Simulation summary

compound	symmetry	functional	theoretical band gap [eV]	measured
AgAlO2 (silver aluminum oxide)	R-3m	DFT (PBEsol)	0.9	band gap 3.2 eV (3-layer polytype, powder, diffuse reflectance)